{"formula": "marcasite FeS2", "sg": "Pnnm", "case": "-1.5% biaxial strain in the (001) plane", "xc": "PBE", "ε_s": 25.0, "experiment": "unstrained FeS2 (Pa-3): static permittivity 24.11"}
{"formula": "ordered In0.5Al0.5N", "sg": "R-3m, No. 166", "case": "lattice parameters set to ScAlN2 values", "xc": "PBE", "ε_s": 23.2}
{"formula": "Li2TiF6", "sg": "P42/mnm", "case": "-1% uniaxial strain along [100]", "xc": "PBE", "ε_s": 10.7}
{"formula": "willemite-II Si3N4", "case": "uniaxial [001] strain of +1%", "xc": "PBE", "ε_s": 9.4, "experiment": "unstrained Si3N4 (phase not stated): static permittivity 7 (298 K)"}